DFT results

SCAN gives TiNbO4 (space group R-3m) (on the lattice of HfNbO4) a density of electronic states g(E) within roughly 0.2 eV on either side of the Fermi level of 0.736 states/eV per atom, a DOS spin polarization near E$_{F}$ of 99.99 % and a maximum site-projected spin moment of 0.554 Bohr magnetons.

GLLB-SC gives a 2D sheet of Hf$_{2}$SnS$_{6}$ (hafnium tin sulfide) a directionally averaged hole effective mass (harmonic mean) of 0.475 m_e.

PBEsol predicts that AsGaAl2N4 (space group Pm) (remark: doubtful: the gap is so narrow that the bands may be crossed or inverted) has a theoretical energy band gap of 0.14 eV.

LDA gives beta-NbPO$_{5}$ (space group Pnma) a theoretical energy band gap of 2.32 eV.

r2SCAN predicts that CdIn$_{2}$SiO$_{6}$ (space group I4/m) (remark: doubtful) has a directionally averaged hole effective mass (harmonic mean) of 1.216 m_e.

LDA predicts that Ge3Si (space group P-3m1) (+2% biaxial strain in the (11-20) plane) has a volume of 22.3 Å3/atom.

PET-MAD-S 1.6 (machine-learned potential) predicts that In$_{3}$P$_{2}$As (space group Pmn2$_{1}$) has a volume of 26.6 Å3/atom.

PBE predicts that Mn$_{2}$SeTe (space group R3m) (in the Zn$_{2}$SeTe lattice) has a magnetization M of 2.39 Bohr magnetons per atom.

HSE06@PBE gives InPO$_{3}$ (space group R3m) (+0.75% [11$\bar{2}$0] uniaxial strain) a theoretical energy band gap of 1.92 eV.

PBE gives Ni$_{4}$GeSi (space group P$\bar{6}$m2) (pressure: 7.5 GPa) a volume of 11.2 Å3/atom.

As measured, MgGeO3 (Pbca) has an optical gap of 5.68 eV (polycrystal, 295 K, diffuse reflectance). revPBE+D3(BJ) predicts that MgGeO3 (space group C2/m) has a theoretical E$_{g}$^dir of 3.022 eV.

PBEsol predicts that intermetallic NbAg (space group Pmma) has a formation enthalpy of 0.23 eV/atom.

r2SCAN+D3(BJ) predicts that CdZnSn$_{2}$O$_{6}$ (cadmium zinc tin oxide) (space group R3) (remark: doubtful: it includes the strain energy of another functional's geometry) has a formation enthalpy of -1.72 eV/atom.

BLYP+D3(BJ) gives moschelite (HgI) (+0.75% [100] uniaxial strain) (remark: doubtful: the gap is so narrow that the bands may be inverted) a directionally averaged hole effective mass (harmonic mean) of 0.354 m_e.

r2SCAN gives YCoGa5 (space group P4/mmm) (at 3 GPa) a lowest Γ-point phonon frequency excluding acoustic modes (imaginary reported as negative) of 90.99 cm-1.

LDA predicts that intermetallic MnCuCd$_{2}$ (space group P4/mmm) ((001) in-plane biaxial strain of -1.2%) has a theoretical energy band gap of 0.00 eV.